In experiments on PbSe (Fm-3m), the smallest direct gap is 0.29 eV (rocksalt, 300 K, direct).
Task: estimate the GW (G0W0@LDA) result for rock-salt PbSe [Fm-3m].
Answer: calculated smallest direct gap 0.600 eV

Q: What does DFT (LDA) give for a sheet of SnScSbTe4?
A: The calculated smallest direct gap is 0.527 eV.

Task: estimate the PBEsol+D3(BJ) result for Zn2Cd4SeTe5 [Pmm2, #25].
Answer: calculated smallest direct gap 0.763 eV

Task: estimate the GW (G0W0@PBE) result for PbTiO3 [Pm-3m] (on the lattice of PbHfO3).
Answer: calculated smallest direct gap 2.781 eV

Q: What does PW91 give for PbZrO3 [P4mm, #99]?
A: The calculated smallest direct gap is 2.684 eV.

Q: What does GW (G0W0@PBE) give for Be3ZnO4 [Amm2] (+2.25% uniaxial strain along [010])?
A: The calculated smallest direct gap is 5.831 eV.

Task: estimate the DFT (LDA) result for HfSnO4 [Cmmm] (+1% uniaxial strain along [001]).
Answer: calculated smallest direct gap 1.955 eV

As measured, ZnGeN2 (Pna21) has a band gap of 3.4 eV (vapor-liquid-solid grown, photoluminescence).
Task: estimate the DFT-PBEsol result for ZnGeN2 [P2_1/c, #14].
Answer: calculated smallest direct gap 1.628 eV

Task: estimate the HSEsol result for ordered Ga0.5Al1.5BAs3 [Cm, #8] ((001)-plane biaxial strain: -1%).
Answer: calculated smallest direct gap 1.013 eV

In the lab, MnAl2O4 (Fd-3m) shows an ordered moment of 3.3 μB (spinel, for Mn, neutron diffraction).
Task: estimate the HSEsol result for MnAl2O4 spinel.
Answer: calculated smallest direct gap 4.506 eV and largest spin moment on one atom 4.493 μB

Measurements on AlN (F-43m) find a smallest direct gap of 5.93 eV (film, spectroscopic ellipsometry).
Task: estimate the PBE+D3 result for AlN [F-43m, #216].
Answer: calculated smallest direct gap 4.121 eV

Task: estimate the DFT-PBEsol result for Ba2GeTe3 [P-3m1, #164] (lattice parameters set to Pb2GeTe3 values).
Answer: calculated smallest direct gap 0.460 eV